Calculated properties

mTASK run on Ta2FeB2 [P4/mbm], neutral B vacancy, 30-atom cell finished: DOS within ~0.4 eV of EF = 0.330 states/eV per atom, spin polarization ratio near the Fermi energy = 1.57 %, net spin magnetic moment per cell = 12.32 Bohr magnetons, maximum spin magnetic moment on a single atom = 2.607 Bohr magnetons
TPSS run on Sr2Au5Al5 [Pmmm, No. 47], Hg incorporated on the Al sublattice (next to 3 Al and 5 Au), 1 in 10 finished: DOS within ~0.4 eV of EF = 0.383 states/eV per atom
DFT-HSE06 run on Au2GeSb [R-3m], neutral Au vacancy, 28-atom cell finished: DOS within ~0.4 eV of EF = 0.381 states/eV per atom
HSE03 run on Ni7SiAl8 [I4/mmm, No. 139], close pair finished: DOS within ~0.4 eV of EF = 0.237 states/eV per atom
optPBE-vdW run on V2Al3 [C2/m], Ge substituting for Al (14-fold site), 5.56% Ge (remark: doubtful: the average over energy may be far from the value at the Fermi level itself, and can even change the other way) finished: DOS within ~0.4 eV of EF = 0.505 states/eV per atom
DFT-PBEsol run on Zr3Te2Se [Cmcm] finished: DOS within ~0.4 eV of EF = 0.429 states/eV per atom, polycrystalline shear modulus in the Voigt-Reuss-Hill approximation = 67.29 GPa, Young's modulus (Voigt–Reuss–Hill average) = 167.9 GPa, highest Γ-point phonon frequency of the simulation cell = 224.4 1/cm, mixing energy relative to ZrTe and ZrSe in the P63/mmc structure = 36.87 meV atom⁻¹, polycrystalline Poisson's ratio ν (Hill average) = 0.247
DFT (LDA) run on Co4GaAl3 [Pmmm, No. 47], Fe incorporated on the Al sublattice (site 2 of 2), 1 in 12 finished: DOS within ~0.4 eV of EF = 0.553 states/eV per atom, spin polarization ratio near the Fermi energy = 3.66 %, net spin magnetic moment per cell = 5.946 Bohr magnetons, maximum spin magnetic moment on a single atom = 2.978 Bohr magnetons
DFT-HSE06 run on Ti3Cu2O [P4132, No. 213], Ni incorporated on the Cu sublattice, 1 in 8 finished: DOS within ~0.4 eV of EF = 0.682 states/eV per atom
DFT-PBEsol run on ScTa3Ru4 [P4/mmm, No. 123] finished: DOS within ~0.4 eV of EF = 0.926 states/eV per atom
DFT-PBEsol run on La2Zn2SiGe [C2/m, No. 12] finished: DOS within ~0.4 eV of EF = 0.612 states/eV per atom, polycrystalline shear modulus in the Voigt-Reuss-Hill approximation = 59.65 GPa, Young's modulus (Voigt–Reuss–Hill average) = 144.1 GPa, highest Γ-point phonon frequency of the simulation cell = 333.6 1/cm, mixing energy relative to LaZnSi and LaZnGe in the P63/mmc structure = -0.603 meV atom⁻¹, polycrystalline Poisson's ratio ν (Hill average) = 0.208
DFT (LDA) run on tetragonal ZnV2O4 finished: DOS within ~0.4 eV of EF = 0.646 states/eV per atom, maximum spin magnetic moment on a single atom = 1.419 Bohr magnetons [lab value: ordered moment = 0.65 μB (for V, 1.8 K, neutron powder diffraction)]
DFT-r2SCAN run on YNi2Al3 [P6/mmm], Si substituting for Al (site 1 of 2), 1 in 18 finished: DOS within ~0.4 eV of EF = 0.432 states/eV per atom
DFT-PBEsol run on Zr5Ge3 [P63/mcm, No. 193], Cr incorporated on the Ge sublattice, 8.33% Cr finished: DOS within ~0.4 eV of EF = 0.660 states/eV per atom
DFT-r2SCAN run on GdFe2B2 [I4/mmm, No. 139], neutral Fe vacancy defect, 25-atom cell finished: DOS within ~0.4 eV of EF = 0.620 states/eV per atom, spin polarization ratio near the Fermi energy = -31.05 %, net spin magnetic moment per cell = 42.99 Bohr magnetons, maximum spin magnetic moment on a single atom = 6.830 Bohr magnetons
MS-B86bl run on In2Au2Sn [P-3m1] finished: DOS within ~0.4 eV of EF = 0.422 states/eV per atom
r2SCAN+SOC run on LaY2AlC [P4/mmm] finished: DOS within ~0.4 eV of EF = 0.466 states/eV per atom
HISS run on Nb3VGa2C2 [P3m1, No. 156], Al incorporated on the Ga sublattice (next to 6 Ga, 3 Nb and 3 V), 1 in 8 finished: DOS within ~0.4 eV of EF = 0.329 states/eV per atom
r2SCAN-L run on Ta3WMo4 [P4/mmm, No. 123], neutral Ta vacancy defect (site 1 of 2), 32-atom cell finished: DOS within ~0.4 eV of EF = 0.689 states/eV per atom
BLYP run on RhNi4Cu15 [P4/mmm], Fe substituting for Ni (site 2 of 2), 25% Fe finished: DOS within ~0.4 eV of EF = 0.768 states/eV per atom, spin polarization ratio near the Fermi energy = -19.67 %, net spin magnetic moment per cell = 2.868 Bohr magnetons, maximum spin magnetic moment on a single atom = 2.800 Bohr magnetons
DFT-r2SCAN run on Pd3NiSe6 [R3, No. 146], Br incorporated on the Se sublattice (site 1 of 2), 1 in 24 (remark: doubtful) finished: DOS within ~0.4 eV of EF = 0.488 states/eV per atom
HSE12s run on Rh5Pt2 [I4/mmm], neutral Rh vacancy (site 1 of 3), 35-atom cell finished: DOS within ~0.4 eV of EF = 0.948 states/eV per atom
r2SCAN-L run on MgCu3O4 [Pm-3m, No. 221] finished: DOS within ~0.4 eV of EF = 0.556 states/eV per atom
r2SCAN+rVV10 run on Cr23C6 [Fm-3m, No. 225] finished: DOS within ~0.4 eV of EF = 0.774 states/eV per atom
DFT-HSE06 run on ZrVRh6 [P4/mmm, No. 123], neutral antisite Rh on the vanadium sublattice, 32-atom cell finished: DOS within ~0.4 eV of EF = 0.609 states/eV per atom
HSE03 run on SnGe6 [Imm2, No. 44] finished: DOS within ~0.4 eV of EF = 0.022 states/eV per atom
DFT-HSE06 run on Sn3Si5CGe7 [Cm] finished: DOS within ~0.4 eV of EF = 0.046 states/eV per atom
DFT-HSE06 run on La3Ru2Zn9 [C2/m, No. 12], Ca incorporated on the La sublattice (17-fold site), 1 in 6 finished: DOS within ~0.4 eV of EF = 0.512 states/eV per atom
optPBE-vdW run on IrSn [P-3m1, No. 164], Cd incorporated on the Sn sublattice, 1 in 18 finished: DOS within ~0.4 eV of EF = 0.441 states/eV per atom
r2SCAN+SOC run on HfPdTe4 [P-3m1, No. 164], I incorporated on the Te sublattice (next to 3 Pd), 1 in 16 finished: DOS within ~0.4 eV of EF = 0.456 states/eV per atom
DFT-HSE06 run on CaZnSn [Pnma] finished: DOS within ~0.4 eV of EF = 0.173 states/eV per atom
DFT-r2SCAN run on Mg3Ru [I4/mmm, No. 139], neutral Mg vacancy defect (site 3 of 3), 32-atom cell finished: DOS within ~0.4 eV of EF = 0.537 states/eV per atom
rVV10 run on Bi10Te3 [R-3m, No. 166], neutral Bi vacancy defect (site 2 of 5), 52-atom cell finished: DOS within ~0.4 eV of EF = 0.314 states/eV per atom